When Ti (P6/mmm) is calculated with GFN1-xTB (tight binding), the mean atomic volume is 18 Å³ per atom. In the lab, Ti (P63/mmc) shows a volume of 17.66 Å³/atom (diffraction). We ran PBE on SnO₂ (P4₂/nmc) and found that its mean atomic volume is 12 Å³ per atom. In experiments on SnO2 (P42/mnm), the volume is 11.97 Å³/atom (diffraction). When ZnSnN₂ (R3m) is calculated with PBEsol, the mean atomic volume is 14 Å³ per atom. We ran PET-OMAD-S (machine-learned potential) on Ga₂AlAs₃ (Cm) and found that its mean atomic volume is 23 Å³ per atom. When ordered W₀.₅Mo₀.₅O₂ (Cm) (at 1.5 GPa) is calculated with PET-OMat-S+D3(BJ) (machine-learned potential), the mean atomic volume is 11 Å³ per atom. When BaCo₄Cu₅Ge₄ (I4/mcm) is calculated with PBE, the mean atomic volume is 15 Å³ per atom. When wurtzite MgTe (P63mc) (+4.5% biaxial strain in the (10-10) plane) is calculated with PET-OMAD-S+D3(BJ) (machine-learned potential), the mean atomic volume is 33 Å³ per atom. Experiment gives unstrained MgTe (P63mc) a volume of 32.42 Å³/atom (diffraction). When BaPbSn₂O₆ (P4/mmm) is calculated with PBE, the mean atomic volume is 14 Å³ per atom. We ran Tersoff (force field) on 10H-SiC (P3m1) (at 10 GPa) and found that its mean atomic volume is 10 Å³ per atom. Experimentally, SiC (P3m1) at ambient pressure has a volume of 10.34 Å³/atom (diffraction). When lithium niobate-type MgTiO₃ is calculated with PBEsol, the mean atomic volume is 10 Å³ per atom. In experiments on MgTiO3 (R-3), the volume is 10.25 Å³/atom (diffraction). When ordered SrZr₀.₅Ti₀.₅O₃ (Pmm2) is calculated with PBEsol+U, the mean atomic volume is 13 Å³ per atom. We ran PBEsol on ZnNi₃O₄ (R3̄m) and found that its mean atomic volume is 9 Å³ per atom. We ran PET-OMat-S+D3(BJ) (machine-learned potential) on half-Heusler VRuSb (F-43m) and found that its mean atomic volume is 18 Å³ per atom. When YCoWO₆ (P3̄1c) is calculated with PBE+U, the mean atomic volume is 12 Å³ per atom. We ran non-SCC DFTB (tight binding) on alpha-quartz SiO2 (P3221) (+1% biaxial strain in the (0001) plane) and found that its mean atomic volume is 13 Å³ per atom. Experiment gives unstrained SiO2 (P3121) a volume of 12.58 Å³/atom (diffraction). When CoNiB₂ (P4/mmm) is calculated with LDA, the mean atomic volume is 7 Å³ per atom. When ScGa₃Al₂N₆ (P3m1) (at 2 GPa) is calculated with PBE, the mean atomic volume is 12 Å³ per atom. When PdNi₃ (P4/mmm) is calculated with EAM (force field), the mean atomic volume is 12 Å³ per atom. When wurtzite GaN (P6₃mc) (biaxially strained by +2.4% in the (112̄0) plane) is calculated with PBEsol, the mean atomic volume is 12 Å³ per atom. In experiments on unstrained GaN (P63mc), the volume is 11.52 Å³/atom (diffraction). When Ge₃N₄ (I4̄3d) ([110] axis strained uniaxially by +1.2%) is calculated with MACE-MPA-0 (machine-learned potential), the mean atomic volume is 12 Å³ per atom. We ran MACE-MPA-0 (machine-learned potential) on HfTaSi (Pnma) and found that its mean atomic volume is 17 Å³ per atom. We ran PBEsol on Li₄YTaO₆ (C2) ([100] axis strained uniaxially by +1.6%) and found that its mean atomic volume is 10 Å³ per atom. When ordered Mg₀.₅Zn₀.₅F₂ (Cmmm) ([010] axis strained uniaxially by +0.8%) is calculated with PBE, the mean atomic volume is 12 Å³ per atom. We ran GFN1-xTB (tight binding) on ZrNi₆Si₆ (P6/mmm) and found that its mean atomic volume is 14 Å³ per atom.